We ran rVV10 on C₆H₁₈Cr₂N₁₂ (#148) (-0.8% uniaxial strain along [1-100]) and found that its volume per atom is 10.1 Å³ per atom.
We ran SevenNet-0 (machine-learned potential) on WCoNiCu (Pmmm) (remark: doubtful: it relaxed to a cell whose proportions differ from the given one's by over 8%) and found that its compression modulus is 244 GPa.
We ran DFT (r2SCAN) on Ba₂Au₃In₄Ga intermetallic (#115) and found that its unit-cell parameter a is 4.863 angstrom, its lattice constant c is 11.15 angstrom, its calculated density is 8.782 g/cm3, its average nearest-neighbor distance ⟨d_NN⟩ is 2.953 angstrom, its shortest In–X distance (X in the first shell) is 2.748 angstrom and its distance from In to its farthest first-shell neighbor is 2.819 angstrom.
When the lead tin sulfide Pb₂SnS₃ (#71) (started as Imm2) is calculated with RPA@r²SCAN (remark: doubtful: it includes the strain energy of another functional's geometry), the structural energy difference relative to the Immm form is 0.11 meV/atom.
We ran DFT (LDA) on the tin telluride Sn₂Te₃ (#166) (+1.5% biaxial strain in the (0001) plane) and found that its calculated energy band gap is 0.00 eV.
When L12 CoPt₃ is calculated with LDA (VWN), the calculated energy band gap is 0.00 eV.
When MoPt2Se3Te3 (P3m1) is calculated with PET-OMat-S (machine-learned potential) (remark: doubtful: it includes the strain energy of another functional's geometry), the formation energy is -0.28 eV atom⁻¹.
When Ca₃O₆Se (#148) is calculated with r²SCAN+rVV10 (remark: doubtful), the electron effective mass m* is 0.69 m₀.
We ran rVV10 on C₁₀H₈N₂O₂S (#2) (remark: doubtful) and found that its unit cell dimension b is 6.882 angstrom. In the lab, it shows a = 4.564, b = 7.049, c = 15.476 Å (single crystal, single-crystal X-ray diffraction, on the paper's own axes).
We ran MS0 on GeNa₄Si₃ (#25) (remark: doubtful: it includes the strain energy of another functional's geometry) and found that its formation energy is 0.05 eV atom⁻¹.
When the cesium lithium hafnium sulfide Cs₂Li₂HfS₄ (#21) is calculated with DFT (r2SCAN), the volume per atom is 28.9 Å³ per atom.
When the ruthenium boride Ru₂B₃ (#194) (+2% biaxial strain in the (11-20) plane, other dimensions held) is calculated with DFT (PBEsol), the electronic density of states near the Fermi level (within about 0.2 eV) is 0.221 states/eV per atom, the elastic strain energy is 18.27 meV/atom and the average in-plane normal stress (+ tensile, − compressive) is 15.35 GPa.
When D024 TiPt3 (P63/mmc) (-1% biaxial strain in the (0001) plane) is calculated with DFT (PBEsol), the calculated energy band gap is 0.00 eV.
When FeCoIn (I4mm) is calculated with MACE-MPA-0 (machine-learned potential), the compression modulus is 118 GPa.
When Co₂NiIn₃ intermetallic (#123) is calculated with PBEsol+DMFT, the calculated energy band gap is 0.00 eV.
When the sodium gold zirconium telluride NaAu₃ZrTe₄ (#46) is calculated with WC (remark: doubtful: it includes the strain energy of another functional's geometry), the total energy with respect to the P4̄3m-ordered phase is 72.19 meV/atom.